r2SCAN+rVV10 run on PaAcO4 (100) surface (Cmc21) finished: E_vac − E_VBM = 4.56 eV
r2SCAN+rVV10 run on NaCl-type mercury polonide (311) surface finished: E_surf = 0.41 J m-2
r2SCAN+rVV10 run on gamma-zirconium monohydride finished: formation enthalpy = -0.50 eV atom⁻¹
HSE (33% exact exchange) defect energies in mass action run on GaSb doped to 10^19.95 cm⁻³ with zinc, grown at 700 °C in 10^−1 bar of hydrogen with the anion chemical potential a fraction 0.7 of the way from the anion-poor to the anion-rich limit, and subsequently annealed at 400 °C finished: log₁₀(p/cm⁻³) = 19.95, log₁₀ of the concentration of compensating charges in cm⁻³ = 16.48, dopant supersaturation = -0.371 eV
r2SCAN+rVV10 run on LuTe2 (P-3m1) finished: volume = 32.8 Å^3/atom
r2SCAN+rVV10 run on NaSbClF5 (P1) finished: calculated density = 3.45 g/cc, decomposition energy ΔEd (compound minus competing phases) = 12 meV per atom, atomization energy per atom = 3.71 eV atom⁻¹
LDA (rigid bands) run on H–Ge2Si2–H slab stretched by 1% and charged with 6×10¹² electrons per square centimeter finished: Stark shift of the band gap = 69 meV, t_CET = 1.80 nm
r²SCAN run on AlRhTm (Pnma) (remark: 4f moments left out) finished: net magnetization = 0.00 μ_B/atom
r²SCAN run on BiTlO2 (C2/c) finished: volume = 21.9 Å^3/atom
PBEsol run on Ru: the Ru(0001) surface with 4 Cl added, structure 1875dd finished: E − E_start = -3.30 eV
PBE-D3 run on SiBr4 finished: molar lattice energy = 62.2 kJ/mol, volume per mole of formula units = 102 cm³/mol, calculated density = 3.41 g/cc
r²SCAN run on Si: silicon with 1 C and 1 Si added, in charge state +2, structure a48461 finished: E − E_start = -0.82 eV
PBE run on fluorite-type iron disilicide finished: net magnetization = 0.07 μ_B/atom
the study of adsorption in BEEF-vdW (on RPBE's structures) run on rock-salt neptunium arsenide (100) surface finished: BEEF-vdW ensemble standard deviation of the CO adsorption energy = 0.13 eV
G0W0@r2SCAN run on tungsten sulfoselenide (P-3m1) finished: bandgap calculated with G0W0 = 1.40 eV [observed: WSeS (P3m1): optical gap = 1.84 eV (film, 1 layer, photoluminescence band centre)]
RPBE run on BiPtSb (100) surface (P213) finished: DFT (RPBE) adsorption energy for H* = 0.13 eV, RPBE adsorption energy of CO = -0.54 eV, RPBE adsorption energy difference ΔE_H − ΔE_CO = 0.67 eV